Simulation summary

Calculations on TlYW2O8 [C2/c] with r2SCAN yield a calculated minimum direct band gap of 3.56 eV. Calculations on cementite (iron carbide) with r2SCAN yield a net magnetic moment μ of 1.7 Bohr magnetons per atom. As measured, it has a saturation moment per atom of 1.2 μB (cementite, 291 K, average per Fe atom at 18 C). Calculations on Ba₃NbO₆ [P1] with r2SCAN (remark: the magnetic order is undecided) yield a net magnetic moment μ of 0.1 Bohr magnetons per atom. With HSE06, we obtain for Ba₂Mg₂O₁₁P₂Se [P2₁/c] a calculated bandgap energy of 6.3 eV. With r²SCAN+U, we obtain for F₁₆Mn₇ [C2/m] a volume of 13 Å^3/atom. With r²SCAN+rVV10, we obtain for CdCu₂GeSeTe₃ [Cm] a volume of 27 Å^3/atom. Calculations on Ca₂CdP₂ [Cmc2₁] with r2SCAN yield a density of 3.57 g/cc, a decomposition energy ΔE_d (compound minus competing phases) of -50 meV per atom and a cohesive energy (E_coh) of 3.50 eV atom⁻¹. Calculations on TiTa4S10 [P-1] with r2SCAN yield a net magnetic moment μ of 0.0 Bohr magnetons per atom. Calculations on the (110) surface of Fe2WO6 [P42/mnm] with r²SCAN+U+rVV10 yield an E_surf of 1.0 J/m^2. With r²SCANh, we obtain for Be₁₅S₈Se₈Sn [Cm] (spin-paired calculation) a volume of 17 Å^3/atom. Calculations on beta-beryllium oxide with HSE06 with spin-orbit coupling where it matters, at 300 K yield a HSE06 hole DOS mass of 3.43 m_0. With r2SCAN, we obtain for AuBi₁₅Lu₁₆O₄₈ [R3] a B_0 of 76 GPa. With r2SCAN, we obtain for the (11-20) surface of LiO₃W [R3c] an E_surf of 1.5 J/m^2. With r2SCAN, we obtain for Ag2CuTaTe4 [P-42m] a net magnetic moment μ of 0.0 Bohr magnetons per atom. With r2SCAN, we obtain for InGaO2 [R-3m] a density of 7.12 g/cc, a decomposition energy ΔE_d (compound minus competing phases) of 49 meV per atom, a cohesive energy (E_coh) of 4.37 eV atom⁻¹ and a D(E_F) of 0.02 per eV per atom. With r2SCAN, we obtain for GeO₆TeZn [P312] a density of 6.19 g/cc, a decomposition energy ΔE_d (compound minus competing phases) of 5 meV per atom and a cohesive energy (E_coh) of 4.16 eV atom⁻¹. With r²SCAN+rVV10, against HSE06's band edges, we obtain for As on Te's site in Zn5Te4Se [P3m1] (remark: with a trapped carrier that spread in a larger cell) an acceptor ionisation energy (E_A − E_V) of 0.33 eV and a min(E_T − E_V, E_C − E_T) for the deepest defect level of 0.33 eV. With r2SCAN, we obtain for thortveitite-type cadmium pyroarsenate [C2/m] a shear modulus of elasticity of 36 GPa and an elastic modulus (E) of 96 GPa. With r²SCAN+rVV10, we obtain for RhSn₄Sr [I4/mcm] a ΔE_f of -0.5 eV atom⁻¹. With HSE06, we obtain for scheelite-type SrMoO4 [I41/a] a calculated bandgap energy of 5.2 eV. With HSE06+D3, we obtain for CdPSb [C2] a volume of 25 Å^3/atom. Calculations on the (0001) surface of dimolybdenum nitride [P6₃/mmc] with r2SCAN yield a work function of 5.6 eV. When Mo2N (phase not stated) is measured, the work function is 5.33 eV. With HSE06, we obtain for KTP-type AsKO₅Sn a calculated minimum direct band gap of 4.27 eV. With r2SCAN, we obtain for GaGeSc₂ [Amm2] a ΔE_f of -0.8 eV atom⁻¹. With r²SCANh, we obtain for In17GaAl18P36 [Pm] a density of 3.68 g/cc and a decomposition energy ΔE_d (compound minus competing phases) of 15 meV per atom. With r2SCAN, we obtain for MgSi₆₄ [P-43m] (spin-paired calculation) a density of 2.33 g/cc, a cohesive energy (E_coh) of 4.58 eV atom⁻¹ and a D(E_F) of 0.153 per eV per atom. Calculations on chalcopyrite copper gallium sulfide [I-42d] with HSE06 yield a calculated minimum direct band gap of 2.20 eV and a calculated band gap including spin-orbit coupling of 2.20 eV. When CuGaS2 (I-42d) is measured, the band gap is 2.38 eV (chalcopyrite, 298 K) and the band gap is 2.43 eV (chalcopyrite). Calculations on the (001) surface of niobium triselenide [P2₁/m] with r²SCAN+rVV10 yield a work function of 4.8 eV. With HSEsol, we obtain for GeMg₃Te₁₆Zn₁₂ [I-4m2] a volume of 29 Å^3/atom. With r2SCAN, we obtain for BiSc6Te3 [P21/m] a largest atom-resolved magnetic moment of 0.67 μ_B, a saturation magnetic polarisation J_s of 0.00 T, a magnitude of the spin polarization at the Fermi level of 0.00 % and an energy of the lowest non-ferromagnetic order relative to the ferromagnetic state of -6 meV per magnetic atom. Calculations on the (110) surface of AlMnY [Imma] with r2SCAN yield a work function of 3.5 eV. With RPBE, we obtain for the (110) surface of Fe8Co [I4/mmm] an O adsorption energy (RPBE) of -0.688 eV.